DFT results

- triclinic NbBr5 (space group P-1, #2): optB88-vdW computed least direct gap 1.53 eV
- orthorhombic Ag2PdO2 (space group Immm, #71), on the r2SCAN structure: QSGW computed band gap 1.6 eV
- tetragonal GdRh2Si2 (space group I4/mmm, #139): AM05 formation energy -1.2 eV per atom
- rock-salt PbTe (space group Fm-3m, #225), on the r2SCAN+rVV10 structure: DD-RSH-CAM computed least direct gap 0.93 eV; vs measured: smallest direct gap 0.32 eV (rocksalt, 300 K)
- tetragonal TiAu2 (space group I4/mmm, #139): r²SCAN cohesive energy 4.30 eV per atom
- MgCr2O4 (space group Cmcm): GGA-PBEsol volume 9 Å³ per atom; vs measured: MgCr2O4 (Fd-3m): volume 10.32 Å³/atom (293 K, diffraction)
- orthorhombic CsHoZnTe3 (space group Cmcm, #63): rVV10 lattice constant a 4.440 Å, lattice constant b 16.708 Å, lattice constant c 11.732 Å; vs measured: a = 4.376, b = 16.721, c = 11.582 Å (153 K, diffraction, on the paper's own axes)
- hexagonal Cr2GaC (space group P63/mmc, #194): PBE0 formation energy 0.0 eV per atom